Computed values

Zn5Tl2S8 (I-4m2), using the Zn5In2S8 cell parameters | HISS | calculated smallest direct gap: 2.181 eV
CsLi2SeCl (I4mm) | DFT-LDA | formation energy: -1.60 eV/atom
LaPdMnGe2 (I-4m2) | GGA-PBEsol | volume: 18.7 Å³/atom
La2SrSnO6 (R-3) | GGA-PBEsol | calculated band gap: 3.67 eV
SrRuTeO6 (P312) | HSE06 hybrid DFT | volume: 14.1 Å³/atom
Re4S4TeSe3 (R3m) | HSE06 hybrid DFT | volume: 19.3 Å³/atom
hexagonal close-packed Ru, uniaxial [11-20] strain of -3% | r2SCAN meta-GGA | volume: 13.3 Å³/atom [observed: unstrained Ru (P63/mmc): volume 13.55 Å³/atom (diffraction)]
KLaSn2O6 (C2/m) | r2SCAN meta-GGA | density: 4.534 g/cm³ | mean distance to the nearest neighbour: 2.089 Å | lattice constant a: 11.79 Å | lattice constant b: 5.661 Å | lattice constant c: 6.045 Å | β of the conventional cell: 111.8 °
NiGaF6 (R-3) | r2SCAN meta-GGA | formation energy: -2.38 eV/atom
BaRuRhP2 (I-4m2) | rVV10 | density of states within about 0.2 eV of the Fermi level: 0.410 states/eV per atom
In2Al2P3As (R3m), uniaxial [0001] strain of +2% | r2SCAN meta-GGA | lattice constant a: 4.034 Å | lattice constant c: 40.70 Å | density: 3.921 g/cm³ | mean distance to the nearest neighbour: 2.457 Å | shortest distance from In to its first shell of neighbours: 2.524 Å | longest distance from In to its first shell of neighbours: 2.591 Å
Ga4As2PSb (I-4) | r2SCAN meta-GGA | calculated smallest direct gap: 0.853 eV
Ag3BiTe4 (C2/m) | PET-OMAD-S (machine-learned potential) | volume: 26.1 Å³/atom
SrPbO3 (R-3) | HISS+SOC | calculated smallest direct gap: 3.951 eV | hole mass (harmonic mean over directions): 2.997 m_e [observed: SrPbO3 (Pnma): band gap 1.76 eV (optical)]
WPt5 (P-62m), P = 4.5 GPa | r²SCAN+SOC | volume: 15.0 Å³/atom
Li3CuCl4 (R3m) | GGA-PBEsol | static dielectric constant: 5.1
CsRb2Au3Sb2 (R-3m) | PET-OMAD-S+D3(BJ) (machine-learned potential) | bulk modulus: 27 GPa
Zr4InB2Se (P-6m2), using the Zr4InC2Se cell parameters | r2SCAN meta-GGA | mean distance to the nearest neighbour: 2.503 Å | mean distance from the B site to its 6 nearest neighbours: 2.362 Å
K2CdSiSe4 (I-4) | GGA-PBEsol | volume: 29.2 Å³/atom
HfZrSe3Te (P3m1), uniaxial [1-100] strain of -1.5% | r²SCAN+D3(BJ) | mean transverse strain: 0.300 %
HfRuTe (F-43m) | WC (remark: without LO-TO splitting) | highest zone-center phonon: 208 cm-1
CaMn2O5 (Pmmn) | GGA-PBEsol | lowest optical phonon at the zone centre (negative if imaginary): 83.05 cm⁻¹
ScRhPtIn (I-4m2) | r²SCAN+SOC | formation energy: -0.96 eV/atom
Ba2SrAs2 (P-3m1) | r2SCAN meta-GGA (remark: doubtful) | mean electronic relative permittivity: 7.929 | long-wavelength refractive index (mean over directions): 2.816